Simulation summary

cubic ZnO<sub>2</sub>, +3% strain applied along the [111] axis | HSE06 | computed band gap E<sub>g</sub> 4.31 eV [lab value: ZnO2 (Pa-3): band gap = 4.6 eV (nanostructure, optical absorption)]
BeZn3S3Se (P3m1) | GGA-PBEsol | m<sub>h</sub>* (harmonic average over directions) 0.441 mₑ | Voigt–Reuss–Hill shear modulus 36.97 GPa | aggregate Young's modulus Y (VRH) 95.88 GPa | elastic stiffness coefficient c<sub>11</sub> 129.3 GPa | elastic stiffness coefficient c<sub>12</sub> 56.27 GPa
TiZrN<sub>2</sub> (P-6m2) | RPA@r2SCAN | E<sub>f</sub> -1.67 eV atom⁻¹
W<sub>2</sub>NiAl<sub>3</sub> (R-3m) | r²SCAN | E<sub>f</sub> -0.30 eV atom⁻¹
KMg<sub>4</sub>PAs<sub>2</sub> (P4/mmm), external pressure of 3 GPa | GGA-PBEsol | m<sub>h</sub>* (harmonic average over directions) 0.490 mₑ
NaLi<sub>5</sub>Se<sub>6</sub> (R32) | GGA-PBEsol | DOS near E<sub>F</sub> (about ±0.4 eV) 0.317 states/eV per atom
V<sub>3</sub>Mn<sub>4</sub>Ge (R-3m) | r²SCAN (remark: doubtful) | volume per atom 13.6 Å³/atom
PdNiSi (P4/nmm) | optB88-vdW | DOS near E<sub>F</sub> (about ±0.2 eV) 0.140 states/eV per atom
Sr<sub>2</sub>HgAsSb (Cmc2<sub>1</sub>), (001) plane strained biaxially by +0.5% | GW (G0W0@r2SCAN) | computed minimum direct energy gap 0.422 eV
S (C2/c), at 6 GPa | LC-ωPBE | computed minimum direct energy gap 7.503 eV
CaPdGa (P21/c) | MACE-MPA-0 (machine-learned potential) | E<sub>f</sub> -0.74 eV atom⁻¹
Mn<sub>2</sub>Co<sub>4</sub>AlGe (P4/mmm) | PBEsol+DMFT | largest local d moment surviving at long times in the paramagnet 3.317 μ_B | maximum instantaneous local moment of a d shell 3.517 μ_B
W2FeB2 (P4/mbm), +1% uniaxial strain along [001] | GGA-PBEsol | lattice parameter along the a axis 5.690 angstrom | c lattice constant 3.189 angstrom | volumetric mass density 14.32 g/cc | mean nearest-neighbour distance 2.118 angstrom | shortest W–neighbor distance in the first coordination shell 2.306 angstrom | maximum distance from W to its first-shell neighbors 2.335 angstrom [lab value: unstrained W2FeB2 (U3Si2 type, P4/mbm): a = 5.69, c = 3.162 Å (high-temperature phase)]
Pb3CdSe2Te2 (R-3m), +0.75% biaxial strain in the (11-20) plane | GGA-PBEsol | m<sub>e</sub>* 0.15 mₑ
LuPo (Fm-3m) | OFR2 | DOS near E<sub>F</sub> (about ±0.2 eV) 0.654 states/eV per atom | mean carrier speed at the Fermi energy 7.026 10⁵ m/s
La2Cu2S5 (P42/m) | MACE-MPA-0 (machine-learned potential) | E<sub>f</sub> -1.25 eV atom⁻¹
Cs6OS2 (P-3m1), at 0.5 GPa | HSE06 | computed minimum direct energy gap 3.246 eV | median optical excitation energy 7.257 eV
TiTaNiSi<sub>5</sub> (P4/mmm) | HSE12 | wavenumber of the lowest-lying optical phonon at the Brillouin zone centre (negative if imaginary) -174.0 cm⁻¹
ZnVO<sub>3</sub> (C2/c), spins antiparallel between neighbouring (001) planes | r²SCAN | largest on-site spin moment 1.196 μ_B | energy relative to the solution obtained from ferromagnetic initial spins 43.23 meV per V atom
LuCoGe3 (I4mm) | GGA-PBEsol | bulk elastic modulus 112 GPa
BaZn<sub>2</sub>Si<sub>2</sub>O<sub>7</sub> (Cmcm), +3% [100]/[001] shear strain | GGA-PBEsol | m<sub>e</sub>* 0.41 mₑ
In4BiTe3 (I4/mmm) | OFR2 | DOS near E<sub>F</sub> (about ±0.2 eV) 0.379 states/eV per atom
Nb<sub>4</sub>Ni (Fmmm) | SevenNet-0 (machine-learned potential) (remark: without LO-TO splitting) | highest optical phonon frequency at Γ 186 cm⁻¹
HfZr2N2 (Immm) | HSE06 | E<sub>f</sub> -1.51 eV atom⁻¹
Ti<sub>2</sub>NbWC<sub>3</sub> (Cm), (001) plane strained biaxially by +1.2% | r²SCAN | lattice parameter along the a axis 10.24 angstrom | b lattice parameter 3.123 angstrom | c lattice constant 5.285 angstrom | volumetric mass density 8.173 g/cc | mean nearest-neighbour distance 2.108 angstrom | shortest C–neighbor distance in the first coordination shell 2.088 angstrom
YMn2C2 (I4/mmm, #139), spin polarization neglected | RPA@PBEsol (remark: doubtful: it includes the strain energy of another functional's geometry) | ΔE vs. FM start -6.56 meV per Mn atom
In<sub>2</sub>Al<sub>4</sub>As<sub>5</sub>Sb (P3m1), (0001) plane strained biaxially by +0.5% | HSE06 | computed band gap E<sub>g</sub> 1.13 eV
In2ZnTe2 (P21/m) | PET-OMAD-S (machine-learned potential) | bulk elastic modulus 40 GPa
BaPd<sub>2</sub>S<sub>4</sub> (P2<sub>1</sub>/m), (001) plane strained biaxially by -1.6% | GW (G0W0@PBE) | computed band gap E<sub>g</sub> 1.51 eV
Ge<sub>2</sub>H<sub>6</sub>O<sub>2</sub>S (Cmcm), -2.25% strain applied along the [010] axis | evGW0@r2SCAN | computed band gap E<sub>g</sub> 5.59 eV
C<sub>2</sub>F<sub>4</sub> (P2<sub>1</sub>/c), external pressure of 2 GPa | r2SCAN+D3(BJ) | m<sub>e</sub>* 1.92 mₑ
U3ReO12 (Im-3m), +0.75% biaxial strain in the (110) plane | LDA+U (remark: doubtful) | DOS near E<sub>F</sub> (about ±0.4 eV) 0.179 states/eV per atom | spin polarisation of the electronic states near the Fermi level 74.33 %